PET-OMat-S (machine-learned potential) run on trigonal HfSiC₂ (P3m1) finished: B0 = 162 GPa
PBEsol run on RbInH4 (I-4m2) finished: volume per atom = 18.0 Å³/atom
LDA run on CaTaNb2O6 (Amm2) finished: ΔHf = -2.72 eV/atom
PBEsol run on trigonal PtFe₂ (P-3m1) finished: magnetization M = 1.94 Bohr magnetons per atom
LDA run on monoclinic YSc₂Ga₃N₆ (Cm) (remark: doubtful: it includes the strain energy of another functional's geometry) finished: ΔHf = -1.28 eV/atom
CHGNet 0.3.0 (machine-learned potential) run on tetragonal ordered ReW₀.₅Mo₀.₅O₆ (P4mm), +1.6% biaxial strain parallel to (001) finished: volume per atom = 14.4 Å³/atom
PBEsol run on wurtzite aluminum nitride, +3% uniaxial deformation along [11-20] finished: average transverse strain = -0.808 %
HSE06@PBE run on monoclinic ordered ZnSe₀.₅S₀.₂₅Te₀.₂₅ (Pm), biaxially strained by +1.5% in the (010) plane, cell otherwise fixed finished: calculated lowest direct band-gap energy E_dir = 1.535 eV
PBE+D3(BJ) run on tetragonal Ba₃ZnP₂S (P4/mmm) finished: mh* (harmonic average over directions) = 0.341 m0, elastic stiffness constant C11 = 70.15 GPa, elastic stiffness constant C12 = 35.96 GPa, elastic stiffness constant C13 = 9.89 GPa, elastic stiffness constant C33 = 95.77 GPa
LDA run on tetragonal FePt₂Ni₅ (P4/mmm), +0.75% biaxial strain parallel to (001) finished: magnetization M = 0.79 Bohr magnetons per atom
revPBE run on hexagonal ordered MnSe₀.₅Te₀.₅ (P-6m2) (remark: doubtful: it includes the strain energy of another functional's geometry) finished: ΔHf = -0.38 eV/atom
r²SCAN run on hcp yttrium finished: volume per atom = 33.5 Å³/atom [experiment: volume = 33.18 Å³/atom (diffraction)]